Simulation summary

Within DFT-PBEsol, NbRu₂Al (P4/mmm) (remark: without LO-TO splitting) is found to have a highest Γ-point phonon frequency of 374 cm⁻¹.
MgAg₂Zn (Fm3̄m) was studied in PET-OMAD-S (machine-learned potential) (remark: without LO-TO splitting), where its highest Γ-point phonon frequency equals 249 cm⁻¹.
α-Ga (external pressure of 10 GPa) was studied in DFT-PBE (remark: without LO-TO splitting), where its highest Γ-point phonon frequency equals 281 cm⁻¹. When Ga (Cmce) at ambient pressure is measured, the highest zone-centre phonon is 246 cm⁻¹ (Raman scattering).
zinc-blende ZnS (F4̄3m) was studied in PET-OMAD-S (machine-learned potential) (remark: without LO-TO splitting), where its highest Γ-point phonon frequency equals 278 cm⁻¹. Experiment gives it a highest zone-centre phonon of 277.5 cm⁻¹ (16 K, Raman scattering).
gamma TiAl ((001) in-plane biaxial strain of +1.5%) was studied in DFT-PBEsol (remark: without LO-TO splitting), where its highest Γ-point phonon frequency equals 307 cm⁻¹.
Mg2SiO4 (Fd-3m) was studied in DFT-PBEsol (remark: without LO-TO splitting), where its highest Γ-point phonon frequency equals 810 cm⁻¹. In the lab, it shows a highest zone-centre phonon of 834 cm⁻¹ (Raman).
Within DFT-PBEsol, marcasite-type FeSe₂ (Pnnm) (external pressure of 6 GPa) (remark: without LO-TO splitting) is found to have a highest Γ-point phonon frequency of 349 cm⁻¹.
Within GFN1-xTB (tight binding), fluorite-type CoSi2 (Fm-3m) (+1.5% uniaxial strain along [001], other dimensions held) (remark: without LO-TO splitting) is found to have a highest Γ-point phonon frequency of 326 cm⁻¹.
Cs2AgSbCl6 double perovskite (Fm-3m) was studied in PET-OMAD-S (machine-learned potential) (remark: without LO-TO splitting), where its highest Γ-point phonon frequency equals 268 cm⁻¹. In the lab, it shows a highest zone-centre phonon of 288 cm⁻¹ (powder, Raman).
Within DFT-PBEsol, trigonal YOF (remark: without LO-TO splitting) is found to have a highest Γ-point phonon frequency of 483 cm⁻¹.
Within DFT (LDA), zinc-blende SiGe (F-43m) (-0.8% biaxial strain in the (001) plane) (remark: without LO-TO splitting) is found to have a highest Γ-point phonon frequency of 422 cm⁻¹. Experimentally, Si0.5Ge0.5 (diamond-type random alloy, Fd-3m) has a highest zone-centre phonon of 490 cm⁻¹ (film, 300 K, Raman scattering).
Within DFT-PBEsol, CaMg₂Sb₂ (P3̄m1) (external pressure of 3 GPa) (remark: without LO-TO splitting) is found to have a highest Γ-point phonon frequency of 259 cm⁻¹.
rock-salt NaBr (Fm3̄m) (external pressure of 0.5 GPa) was studied in PET-OMAD-S (machine-learned potential) (remark: without LO-TO splitting), where its highest Γ-point phonon frequency equals 143 cm⁻¹. In experiments on NaBr (Fm-3m), the highest zone-centre phonon is 135 cm⁻¹ (film, far-infrared transmission).
Ba₂N (R3̄m) ((0001) in-plane biaxial strain of +2%) was studied in optB88-vdW (remark: without LO-TO splitting), where its highest Γ-point phonon frequency equals 309 cm⁻¹.
Sr2Bi (I4/mmm) was studied in PET-OMAD-S (machine-learned potential) (remark: without LO-TO splitting), where its highest Γ-point phonon frequency equals 139 cm⁻¹.
Within DFT-PBEsol, AgAl (I4₁/amd) (remark: without LO-TO splitting) is found to have a highest Γ-point phonon frequency of 268 cm⁻¹.
YP (Fm3̄m) was studied in AM05 (remark: without LO-TO splitting), where its highest Γ-point phonon frequency equals 257 cm⁻¹.
Within DFT-PBEsol, alpha-Ge (remark: without LO-TO splitting) is found to have a highest Γ-point phonon frequency of 286 cm⁻¹. In the lab, it shows a highest zone-centre phonon of 300.6 cm⁻¹ (diamond, Raman).
CaZnC₂O₆ (R3̄) was studied in DFT-PBEsol (remark: without LO-TO splitting), where its highest Γ-point phonon frequency equals 1414 cm⁻¹.
Within DFT-PBEsol, rock-salt ZnO (Fm-3m) (remark: without LO-TO splitting) is found to have a highest Γ-point phonon frequency of 236 cm⁻¹. In experiments on ZnO (P63mc), the highest zone-centre phonon is 552 cm⁻¹ (the silent B1 mode, at 10 K, by inelastic neutron scattering, on a single crystal).
VTiSi4 (F222) was studied in PET-OMat-S (machine-learned potential) (remark: without LO-TO splitting), where its highest Γ-point phonon frequency equals 455 cm⁻¹.
NbRuSi (F4̄3m) was studied in DFT-PBEsol (remark: without LO-TO splitting), where its highest Γ-point phonon frequency equals 268 cm⁻¹.
Cu3Au-type PtCu₃ (external pressure of 4.5 GPa) was studied in DFT-PBEsol (remark: without LO-TO splitting), where its highest Γ-point phonon frequency equals 253 cm⁻¹.
Within DFT-PBEsol, AlZrC2 (R-3m) (remark: without LO-TO splitting) is found to have a highest Γ-point phonon frequency of 630 cm⁻¹.
Ca₂Pd₂Cd (Immm) was studied in PET-OMAD-S (machine-learned potential) (remark: without LO-TO splitting), where its highest Γ-point phonon frequency equals 207 cm⁻¹.
Within DFT-PBE, LiGa (Fd-3m) (-2% biaxial strain in the (001) plane) (remark: without LO-TO splitting) is found to have a highest Γ-point phonon frequency of 354 cm⁻¹.
Within PET-OMAD-S (machine-learned potential), w-BAs (remark: without LO-TO splitting) is found to have a highest Γ-point phonon frequency of 693 cm⁻¹. Experimentally, BAs (zinc blende, F-43m) has a highest zone-centre phonon of 697.7 cm⁻¹ (single crystal, Raman spectroscopy).
Within PET-OMat-S (machine-learned potential), GaIn₂As₂Sb (I4̄m2) (remark: without LO-TO splitting) is found to have a highest Γ-point phonon frequency of 218 cm⁻¹.
purple plague (AuAl2) (Fm-3m) was studied in DFT-r2SCAN (remark: without LO-TO splitting), where its highest Γ-point phonon frequency equals 263 cm⁻¹.
Within DFT-PBEsol, rock-salt YSb (Fm-3m) (remark: without LO-TO splitting) is found to have a highest Γ-point phonon frequency of 170 cm⁻¹.
Within PET-OMat-S (machine-learned potential), hexagonal WC (P-6m2) (at 2.5 GPa) (remark: without LO-TO splitting) is found to have a highest Γ-point phonon frequency of 619 cm⁻¹.
YCo₂Si₂ (I4/mmm) was studied in PET-OMAD-S (machine-learned potential) (remark: without LO-TO splitting), where its highest Γ-point phonon frequency equals 415 cm⁻¹.